First-principles data

| Compound | Symmetry | experimental value | Functional | Volume [Å³ per atom] |
|---|---|---|---|---|
| Nb₂Cr₂CN | #99 | - | SevenNet-0 (machine-learned potential) | 11.3 |
| NiAl₃ | #12 | - | vdW-DF-cx | 14.5 |
| InAlAsSb | #160 | - | GGA-PBEsol | 22.8 |
| rock-salt SrTe | - | - | PET-OMAD-S (machine-learned potential) | 36.1 |
| CaF₂ | #225 | volume = 13.58 Å³/atom (diffraction) | GGA-PBE | 14.0 |
| Al₃InP₂O₁₀ | #1 | - | SevenNet-l3i5+D3(BJ) (machine-learned potential) | 10.4 |
| Ag₂CO₃ | #11 | volume = 12.57 Å³/atom (diffraction) | GGA-PBEsol | 12.3 |
| NaCl-type ScBi | - | - | PET-MAD-S 1.6 (machine-learned potential) | 27.3 |
| HfGeSi₂O₈ | #119 | - | SevenNet-l3i5 (machine-learned potential) | 10.4 |
| MgSiN₂ | #156 | - | r2SCAN meta-GGA | 10.8 |
| Al | - | volume = 16.41 Å³/atom (diffraction) | r2SCAN meta-GGA | 15.9 |
| CdHg₂Te₃ | #44 | - | GGA-PBEsol | 34.5 |